DFT results

monoclinic ordered Mg0.5Cd0.25Hg0.25Te in Cm, -0.75% equibiaxial strain in (001)
functional: RPBE
atomic volume: 37 Å^3/atom

Ti3GeO8 in Cm, +3% biaxial strain in the (100) plane
functional: revPBE
remark: doubtful
hole eff. mass (directional harmonic avg.): 2.026 m_e

cubic GeTe in Fm-3m
functional: GGA-PBEsol
ρ: 6.492 g/cm3
avg. NN distance rNN: 2.948 Å
unit cell dimension a: 5.895 Å
minimum nearest-neighbour distance for Ge: 2.948 Å
experiment: density 6.14 g/cm³ (halite), a = 6 Å (cubic rock-salt)

trigonal ordered CuIn0.5Al0.5O2 in P-3m1
functional: vdW-DF-C09
remark: doubtful: it includes the strain energy of another functional's geometry
E_form: -1.6 eV/atom

CdZnS2 in P3m1
functional: GGA-PBEsol
unit cell dimension a: 3.937 Å
lattice constant c: 19.59 Å
ρ: 4.581 g/cm3
avg. NN distance rNN: 2.383 Å
shortest center-to-vertex distance in the Cd coordination polyhedron: 2.484 Å
first-shell Cd bond distance (max.): 2.513 Å

half-Heusler HfNiSn in F-43m
functional: revPBE
atomic volume: 19 Å^3/atom
experiment: volume 18.76 Å³/atom (diffraction)

chromium silicon tritelluride, sheet
functional: DFT-LDA
electron affinity (EA): 4.7 eV

Pb2CuHgO4 in P4/mmm
functional: GGA-PBE
atomic volume: 17 Å^3/atom